Q: What does PBE0@PBE give for LaYGa₂O₆ [P4/mmm, no. 123] (under 4 GPa pressure)?
A: The theoretical band gap is 5.53 eV.

Task: estimate the rev-vdW-DF2 result for Sn₂Si₄C₃Ge₃ [P3m1, no. 156] (+0.8% uniaxial strain parallel to [11̄00]).
Answer: theoretical band gap 0.00 eV

Task: estimate the GGA-PBEsol result for TiGe₂O₆ [C2, no. 5].
Answer: theoretical band gap 4.16 eV

Task: estimate the GLLB-SC result for a sheet of InGaTe2.
Answer: theoretical band gap 2.18 eV

Task: estimate the GGA-PBEsol result for ZnSnO₃ [C2/m, no. 12].
Answer: theoretical band gap 0.74 eV
As measured, ZnSnO3 (R-3) has a band gap of 3.7 eV (powder, optical absorption).

Q: What does GGA-PBEsol give for V4CrN5 [I4/m] (on the lattice of Ti4CrN5)?
A: The theoretical band gap is 0.00 eV.

Task: estimate the GW (G₀W₀@PBEsol) result for cubic K₂PtBr₆.
Answer: theoretical band gap 2.88 eV

Task: estimate the GGA-PBEsol result for MgZn₂S₂Te [Imm2, no. 44].
Answer: theoretical band gap 0.94 eV